Simulation summary

Calculations on MnHfF6 (Fm-3m) (spins parallel) with LDA yield a net magnetic moment μ of 0.62 μ_B/atom. Calculations on Pt3Pd3V2 (Fmmm, no. 69) with r2SCAN yield a net magnetic moment μ of 0.33 μ_B/atom. Calculations on trimanganese silicide (Mn3Si) (Pm-3n, no. 223) (constrained to the Mo3Si lattice) with HISS yield a net magnetic moment μ of 2.99 μ_B/atom. Calculations on Pt6MoNb (P4/mmm, no. 123) (biaxially strained by -1.5% in the (001) plane) with r2SCAN yield a net magnetic moment μ of 0.38 μ_B/atom. With HSE06, we obtain for NiFe2 (P-3m1, no. 164) a net magnetic moment μ of 2.44 μ_B/atom. Calculations on Cu2CdSnO4 (C2) with TASK yield a net magnetic moment μ of 0.12 μ_B/atom. With r2SCAN, we obtain for Pt4FeNi3 (P4/mmm, no. 123) a net magnetic moment μ of 0.93 μ_B/atom. Calculations on manganous oxide (MnO) (Cm, no. 8) with BLYP yield a net magnetic moment μ of 0.00 μ_B/atom. Calculations on Ga2Mn5Ge (I-4m2, no. 119) (biaxially strained by -1% in the (001) plane) with r2SCAN (remark: not the ground state) yield a net magnetic moment μ of 0.00 μ_B/atom. Calculations on L21 Co2MnSi (biaxially strained by -1.2% in the (001) plane) with HSE06 yield a net magnetic moment μ of 1.26 μ_B/atom. In experiments on unstrained Co2MnSi (L2_1 full Heusler, Fm-3m), the saturation moment per atom is 1.275 μB. With r2SCAN, we obtain for chromium dichloride (CrCl2) (Cmc2_1, no. 36) (remark: not the ground state) a net magnetic moment μ of 1.33 μ_B/atom. Calculations on Al8Fe4Hf (I4/mmm, no. 139) (5 GPa) with PBEsol yield a net magnetic moment μ of 0.34 μ_B/atom.